DFT results

[SevenNet-0 (machine-learned potential)] W2AlN3 (Immm): formation energy = -0.48 eV/atom
[PBE+D3(BJ)] Pt3SSe5 (P3m1): volume = 19.3 Å³/atom
[LDA] Sr2ZnMoO6 (Fm-3m), +2% uniaxial strain along [001]: density = 6.014 g/cm³, mean distance to the nearest neighbour = 2.068 Å, shortest distance from O to its first shell of neighbours = 1.879 Å, longest distance from O to its first shell of neighbours = 2.076 Å, mean transverse strain = -0.607 %
[PET-OMat-S+D3(BJ) (machine-learned potential)] LuTaO4 (R-3m): volume = 10.9 Å³/atom [experimental value: LuTaO4 (P2/c): volume 11.92 Å³/atom (diffraction)]